Computed values

Tl$_{2}$CaBr$_{4}$ (C2/m, #12); PBEsol; V/N 33.2 Å³ per atom
Fe14CoNi (I4/mmm); MEAM (force field); V/N 11.7 Å³ per atom
LiNaRb$_{2}$Te$_{2}$ (P$\bar{4}$m2, #115); PET-MAD-S 1.6 (machine-learned potential); V/N 34.8 Å³ per atom
In$_{5}$Cu$_{2}$Sr (C2/m, #12); PET-MAD-S 1.6 (machine-learned potential); V/N 22.8 Å³ per atom
NbLaNaKO$_{5}$ (P4/nmm, #129); SevenNet-l3i5+D3(BJ) (machine-learned potential); V/N 15.5 Å³ per atom; vs observed: volume 15.55 Å³/atom (diffraction)
ZrClBr$_{2}$ (Cmcm, #63); vdW-DF2; V/N 31.6 Å³ per atom
CdKRbCsF$_{5}$ (Imm2, #44); PBEsol; V/N 20.0 Å³ per atom
WNb (Cmmm, #65); r2SCAN+rVV10; V/N 16.7 Å³ per atom
KRbSe$_{5}$ (Cm, #8); r2SCAN+D3(BJ); V/N 29.3 Å³ per atom
Ag3O2 (R-3m); r2SCAN; V/N 16.5 Å³ per atom
Ru$_{3}$CoSc$_{4}$C$_{8}$ (I$\bar{4}$2m, #121); r2SCAN+rVV10; V/N 11.1 Å³ per atom
monoclinic lutetium(III) oxide; CHGNet 0.3.0 (machine-learned potential); V/N 12.9 Å³ per atom; vs observed: Lu2O3 (I213): volume 14.02 Å³/atom (diffraction)